Simulation summary

Within DFT-PBE, NiCu₃ [Pm3̄m] (in the PtCu₃ lattice) is found to have a largest local spin magnetic moment μ_spin of 0.000 μ_B.
When BaSe (Fm-3m) is measured, the bulk modulus is 43.4 GPa. rock-salt BaSe [Fm-3m] was studied in DFT-PBEsol, where its K0 equals 40 GPa.
Within DFT-PBEsol, Ti₂HfCN₂ [P3m1] is found to have a K0 of 276 GPa.
ZrRuNb₂N₄ [P6̄m2] was studied in PET-OMAD-S (machine-learned potential) (remark: without LO-TO splitting), where its maximum zone-center phonon frequency (no LO-TO splitting) equals 641 cm^-1.